First-principles data

When Ni2ZrSi2 (I4/mmm) (+1.5% [001] uniaxial strain) is calculated with r2SCAN+rVV10, the volume is 13.5 Å³/atom. When unstrained Ni2ZrSi2 (I4/mmm) is measured, the volume is 13.61 Å³/atom (diffraction).
We ran DFT (r2SCAN) on CuAu-ordered InCuSe2 and found that its volume is 24.6 Å³/atom. In the lab, InCuSe2 (I-42d) shows a volume of 24.26 Å³/atom (diffraction).
We ran DFT (r2SCAN) on Cd3ZnMg2Se4Te2 (P1) and found that its volume is 29.0 Å³/atom.
When NiCu2SiO4 (P2/m) (+1.6% [001] uniaxial strain) is calculated with DFT (r2SCAN), the volume is 10.0 Å³/atom.
We ran DFT (r2SCAN) on Pt2Ti2GeSi (R3m) (-2% (0001) biaxial strain) and found that its volume is 16.8 Å³/atom.
We ran r2SCAN+rVV10 on PbHgSe2 (R3m) and found that its volume is 32.4 Å³/atom.
When Mg2CdO3 (P-3m1) is calculated with DFT (PBEsol), the volume is 10.6 Å³/atom.
We ran DFT (PBEsol) on VGa (Cmcm) (+0.75% biaxial strain in the (001) plane) and found that its volume is 13.8 Å³/atom.